Computed values

C, substitutional O dopant (O_C) in a sheet, 1 in 32 by DFT (LDA) -> calculated widest gap in the density of states around EF 0.572 eV, calculated HOMO-LUMO gap 0.491 eV
ZnAl6SiN8 (space group #6), O on the N site (O_N) (site 1 of 6), 1 in 16 by DFT (r2SCAN) -> calculated widest gap in the density of states around EF 3.785 eV, calculated HOMO-LUMO gap 0.000 eV
MgS (space group #186), neutral Mg monovacancy (V_Mg) (site 3 of 4), 64-atom cell by hybrid DFT (HSE06) -> calculated widest gap in the density of states around EF 2.679 eV, calculated HOMO-LUMO gap 0.845 eV, total spin magnetic moment of the cell 2 Bohr magnetons, maximum spin magnetic moment on a single atom 0.426 Bohr magnetons
ordered Mg0.25Zn0.75O (space group #156) by DFT (LDA) -> calculated widest gap in the density of states around EF 1.150 eV, calculated HOMO-LUMO gap 1.150 eV; vs observed: Mg0.25Zn0.75O (alloy, wurtzite, P63mc): band gap 3.8 eV (film, 300 K, optical absorption)
AlBN2 (space group #160), neutral Al monovacancy (V_Al), 28-atom cell by HSE06@PBE -> calculated widest gap in the density of states around EF 2.253 eV, calculated HOMO-LUMO gap 2.035 eV, total spin magnetic moment of the cell 3 Bohr magnetons, maximum spin magnetic moment on a single atom 0.304 Bohr magnetons
ScSb3Se4Te2 (space group #8), neutral H in an interstitial position (H_i), 30-atom cell by r2SCAN+D3(BJ) -> calculated widest gap in the density of states around EF 0.665 eV, calculated HOMO-LUMO gap 0.000 eV
ZnAlInSe4 (space group #82), N on the Se site (N_Se), 1 in 20 by B3LYP (remark: doubtful) -> calculated widest gap in the density of states around EF 1.581 eV
ordered ZnS0.8Se0.2 (space group #8), neutral Zn monovacancy (V_Zn) (site 5 of 5), 30-atom cell by DFT-PBEsol -> calculated widest gap in the density of states around EF 1.732 eV, calculated HOMO-LUMO gap 0.000 eV
wurtzite SiC, under -0.75% of biaxial strain in the (0001) plane by PBE0 -> calculated widest gap in the density of states around EF 3.791 eV, calculated HOMO-LUMO gap 3.791 eV; vs observed: unstrained SiC (2H, P63mc): band gap 3.33 eV (indirect, exciton gap)
alpha-BeCl2 (space group Ibam), Br substituting for Cl, 1 in 20 by rVV10 -> calculated widest gap in the density of states around EF 5.866 eV, calculated HOMO-LUMO gap 5.866 eV
gamma-Si3N4, C on the N site (C_N), 12.5% C by DFT-PBEsol -> calculated widest gap in the density of states around EF 1.888 eV, calculated HOMO-LUMO gap 0.000 eV; vs observed: undoped Si3N4 (Fd-3m): band gap 5.05 eV
Cs2AgYCl6 (space group #139), Te on the Cl site (Te_Cl), 1 in 18 by DFT-PBEsol -> calculated widest gap in the density of states around EF 2.318 eV, calculated HOMO-LUMO gap 0.264 eV
In2AlAs3 (space group #156) by DFT (r2SCAN) -> calculated widest gap in the density of states around EF 0.588 eV, calculated HOMO-LUMO gap 0.588 eV
InYAl2N4 (space group #111), C on the N site (C_N), 25% C by PBE0@PBE (remark: doubtful) -> calculated widest gap in the density of states around EF 2.204 eV
ordered Cd0.75Hg0.25S0.75Se0.25 (space group #156) by HSE06@PBE -> calculated widest gap in the density of states around EF 1.171 eV, calculated HOMO-LUMO gap 1.171 eV
WSeTe (space group #186), As on the Se site (As_Se), 1 in 8 by r2SCAN+D3(BJ) -> calculated widest gap in the density of states around EF 0.558 eV, calculated HOMO-LUMO gap 0.000 eV
VOCl (space group Pmmn), under +1.5% of biaxial strain in the (001) plane by hybrid DFT (HSE06) -> calculated widest gap in the density of states around EF 2.571 eV, calculated HOMO-LUMO gap 2.571 eV, maximum spin magnetic moment on a single atom 1.551 Bohr magnetons; vs observed: VOCl (Pmmn): ordered moment 1.3 μB (for V, roughly, at 2 K, by neutron diffraction, on a powder); unstrained VOCl (orthorhombic layered oxyhalide (FeOCl type), Pmmn): band gap 2.0 eV (optical absorption)
NaCl, neutral Na monovacancy (V_Na), 32-atom cell by DFT-PBE -> calculated widest gap in the density of states around EF 5.092 eV, calculated HOMO-LUMO gap 0.000 eV; vs observed: undoped NaCl (Fm-3m): band gap 8.97 eV
CsO (space group #71), Cl on the O site (Cl_O), 1 in 16 by DFT-PBEsol -> calculated widest gap in the density of states around EF 1.944 eV, calculated HOMO-LUMO gap 0.000 eV
rock salt PbTe, Bi on the Pb site (Bi_Pb), 1 in 16 by DFT-PBE -> calculated widest gap in the density of states around EF 0.596 eV, calculated HOMO-LUMO gap 0.000 eV; vs observed: undoped PbTe (NaCl type, Fm-3m): band gap 0.29 eV (at L)
gamma-MgH2, neutral H monovacancy (V_H), 24-atom cell by DFT-PBE -> calculated widest gap in the density of states around EF 1.851 eV, calculated HOMO-LUMO gap 0.414 eV
Cd4YZn11O16 (space group P1) by DFT (LDA) -> calculated widest gap in the density of states around EF 0.503 eV, calculated HOMO-LUMO gap 0.000 eV
Sr2ZrSnO6 (space group I4/m), N substituting for O (6-fold site), 16.7% N by DFT (LDA) -> calculated widest gap in the density of states around EF 2.877 eV
ordered AlP0.75As0.25 (space group #160) by PBE+D4 -> calculated widest gap in the density of states around EF 1.428 eV, calculated HOMO-LUMO gap 1.428 eV
SnPS3, Bi on the Sn site (Bi_Sn) in a sheet, 1 in 6 by DFT-PBEsol -> calculated widest gap in the density of states around EF 1.229 eV, calculated HOMO-LUMO gap 0.000 eV
ordered In0.4Al0.6As0.8Sb0.2 (space group #8) by LAK -> calculated widest gap in the density of states around EF 0.969 eV, calculated HOMO-LUMO gap 0.969 eV
ordered In0.2Ga0.6Al0.2As (space group #8) by DFT (r2SCAN) -> calculated widest gap in the density of states around EF 0.414 eV, calculated HOMO-LUMO gap 0.414 eV
GeBi2Sb2Te7 (space group P-3m1) by r2SCAN+rVV10 -> calculated widest gap in the density of states around EF 0.353 eV, calculated HOMO-LUMO gap 0.353 eV
Ge3Si3N8 (space group R-3m) by HSE06@PBE -> calculated widest gap in the density of states around EF 3.790 eV, calculated HOMO-LUMO gap 3.790 eV
Sc2InN3 (space group P-3m1), Mg substituting for In, under +3% of biaxial strain in the (0001) plane ({111} on the underlying cubic axes), 1 in 4 by DFT (LDA) -> calculated widest gap in the density of states around EF 1.048 eV, calculated HOMO-LUMO gap 0.000 eV
ordered Mg0.25Cd0.25Zn0.5O (space group #156) by PBE0 -> calculated widest gap in the density of states around EF 2.623 eV, calculated HOMO-LUMO gap 2.623 eV
CdZnTe2 (space group P-4m2) by revPBE -> calculated widest gap in the density of states around EF 1.198 eV, calculated HOMO-LUMO gap 1.198 eV